Simulation summary

| Compound | Symmetry | Functional | Remark | Cell volume per atom [Å³ per atom] | measured |
|---|---|---|---|---|---|
| magnesium metagermanate ilmenite | - | rigid-ion Morse (force field) | - | 9.9 | volume 9.67 Å³/atom (diffraction) |
| hexagonal sodium bismuthide | P6_3/mmc | r2SCAN | - | 29.4 | - |
| NbWMo | Fmm2 | PBE | - | 16.6 | - |
| In3AsSb2 | I-4m2 | PET-MAD-S 1.6 (machine-learned potential) | - | 32.7 | - |
| VTaC2 (vanadium tantalum carbide) | P4/mmm | r2SCAN | - | 10.2 | - |
| intermetallic InGa2Sn3 | I-4m2 | LDA | - | 23.3 | - |
| AlIn2Ga3Sb6 (aluminum indium gallium antimonide) | P31m | MACE-MPA-0 (machine-learned potential) | - | 31.8 | - |
| Bi2SeTe2 | R3m | PET-MAD-S 1.6+D3(BJ) (machine-learned potential) | - | 32.7 | - |
| TiGe2 | Immm | PBEsol | - | 15.7 | TiGe2 (Fddd): volume 15.97 Å³/atom (diffraction) |
| NiAs-type VP | P63/mmc | PET-OMAD-S (machine-learned potential) | - | 12.9 | volume 13.62 Å³/atom (diffraction) |
| SnPbSi2 | P3m1 | LDA | - | 27.3 | - |
| Nb2SiN | Amm2 | r2SCAN | - | 14.1 | - |
| sulvanite-type copper tantalum sulfide | P-43m | r2SCAN | - | 20.7 | - |
| In2AlSb3 (indium aluminum antimonide) | I-4m2 | PET-OMAD-S (machine-learned potential) | - | 32.6 | - |
| BaSeS | Cc | LDA | - | 29.3 | - |
| ordered Zn0.25Cd0.75Te | P-43m | bond-order (force field) | - | 32.3 | - |
| InAlAsSb | Pmn2_1 | PBE | - | 29.8 | - |
| ordered PdGe0.5Si0.5 | P2_1/m | MACE-MPA-0 (machine-learned potential) | - | 15.5 | - |
| Ge3Sn2SiN8 | R-3m | PBE | - | 11.0 | - |
| Si5C3Ge2 | C2 | PET-MAD-S 1.6 (machine-learned potential) | - | 13.9 | - |
| ordered W0.5Mo0.5Si2 | Cmmm | PET-MAD-S 1.6 (machine-learned potential) | - | 13.3 | - |
| RuMo2IrSi8 (ruthenium molybdenum iridium silicide) | Cmmm | PBEsol | - | 15.0 | - |
| Si4GeC | Pm | PBEsol | - | 16.2 | - |
| InGaPSb | R3m | MACE-MPA-0 (machine-learned potential) | - | 28.7 | - |
| α-quartz GeO2 | P3121 | LDA+U | - | 12.9 | volume 13.54 Å³/atom (298 K, diffraction) |
| AlInGaB3N3P3 | P3 | PET-OMat-S+D3(BJ) (machine-learned potential) | - | 12.2 | - |
| MnTe (manganese telluride) | P6_3/mmc | PBEsol | not the ground state | 20.8 | MnTe (Fm-3m): volume 26.73 Å³/atom (diffraction) |
| delta-tungsten mononitride | - | PBEsol | - | 10.1 | volume 10.23 Å³/atom (diffraction) |
| tetragonal barium peroxide | - | PBEsol | - | 16.0 | volume 16.33 Å³/atom (diffraction) |
| LaYTaNbO8 | C2 | MACE-MPA-0 (machine-learned potential) | - | 13.5 | - |
| BaCd3O4 (barium cadmium oxide) | Pm-3m | MACE-MPA-0 (machine-learned potential) | - | 15.8 | - |
| SnSi2Ge3 | Pmn2_1 | PET-OMAD-S (machine-learned potential) | - | 23.4 | - |